First-principles data

| compound | symmetry | system | theory | calculated bandgap energy [eV] | measured |
|---|---|---|---|---|---|
| wurtzite ZnSe | P63mc | +3% biaxial strain in the (0001) plane, other dimensions held | PBE0@PBE | 2.64 | unstrained ZnSe (wurtzite, P63mc): band gap = 2.8 eV |
| S₄Se₄SnZn₇ | No. 65 | - | DFT-PBEsol | 0.00 | - |
| sillimanite (Al₂O₅Si) | No. 62 | - | HSE06@PBE | 6.98 | band gap = 9.1 eV (single crystal, XPS valence edge plus core-level electron energy loss onset) |
| rock-salt CsF | No. 225 | +4.5% biaxial strain in the (001) plane, other dimensions held | HSE06@PBE | 7.08 | unstrained CsF (Fm-3m): band gap = 9.9 eV |
| Ge₂Se₃Sn | No. 8 | -1.6% biaxial strain in the (001) plane | DFT-PBE | 0.00 | - |
| CuHfO₄Sr | No. 107 | at 2.5 GPa | DFT-PBEsol | 0.00 | - |
| C₂NbSi | No. 186 | at 4 GPa | rVV10 | 0.00 | - |
| H₂Mg₄O₅ | No. 164 | +1.5% uniaxial strain along [1-100] | HSE06@PBE | 6.06 | - |
| Al₄P₃Sb | No. 215 | on the lattice of Al4AsP3 | HSE06@PBE | 1.04 | - |
| OTl₂ | - | isolated sheet, -1.5% biaxial strain in its plane | PBEsol+SOC | 0.72 | - |
| BaCaHf2O6 | I-42m | - | r2SCAN+D3(BJ)-ATM | 4.71 | - |
| Ba2TiSnO6 | Fm-3m | - | r2SCANh | 4.28 | - |
| HNi | No. 131 | - | DFT-PBE | 0.00 | - |
| Ge₂Sb₂Se₂Te₃ | No. 8 | +0.75% biaxial strain in the (100) plane | DFT (r2SCAN) | 0.00 | - |
| C₇GeSi₈ | No. 6 | +0.5% biaxial strain in the (001) plane | DFT-PBE | 0.00 | - |
| Mn₂P₂Sb | No. 194 | - | DFT (LDA) | 0.00 | - |
| Al₂Ga₂O₈Si | No. 12 | - | optB88-vdW | 3.77 | - |
| Ge₂N₈Si₃Sn | No. 5 | -1% biaxial strain in the (001) plane | DFT-PBEsol | 2.30 | - |
| Hg₂MgS₂Se | No. 156 | - | HSE06@PBE | 0.97 | - |
| CaIn₂Li | No. 216 | - | PW91 | 0.00 | - |
| Bi₂MnTe₄ | No. 166 | -4.5% uniaxial strain along [11-20] | DFT (LDA) | 0.00 | unstrained Bi2MnTe4 (R-3m): band gap = 0.17 eV (single crystal, 30 K, infrared interband onset) |
| Ge₄Ni₃Ru₅ | No. 25 | - | DFT (r2SCAN) | 0.00 | - |
| Ag₃In₂Ni₃Sb₂ | No. 25 | - | DFT (LDA) | 0.00 | - |
| CdO₂Sn | No. 99 | - | DFT (r2SCAN) | 0.83 | - |